Computed values

[PBEsol] ClCsK2O (P4/mbm): lattice parameter a = 7.116 Å, cell parameter along the c axis = 5.775 Å, ρ = 2.982 g/cm3, mean nearest-neighbour distance = 2.826 Å
[r2SCAN] Au3Zr (Pmmn), -1.5% biaxial strain parallel to (010): lattice parameter a = 4.768 Å, b-axis lattice constant = 6.271 Å, cell parameter along the c axis = 4.842 Å, ρ = 15.65 g/cm3, mean nearest-neighbour distance = 2.859 Å, minimum first-shell distance around Au = 2.853 Å [experiment: Au3Zr (Pmmn): a = 4.802 Å (polycrystal, X-ray Rietveld refinement, on the paper's own axes)]
[PBEsol] BeCd4Te5 (I-4): lattice parameter a = 9.947 Å, cell parameter along the c axis = 6.325 Å, ρ = 5.819 g/cm3, mean nearest-neighbour distance = 2.623 Å
[r2SCAN] Au6MgPd (I4/mmm), -0.8% biaxial strain parallel to (001): lattice parameter a = 4.011 Å, cell parameter along the c axis = 16.91 Å, ρ = 16.02 g/cm3, mean nearest-neighbour distance = 2.837 Å, minimum first-shell distance around Pd = 2.836 Å, maximum first-shell Pd–neighbour separation r_max = 2.849 Å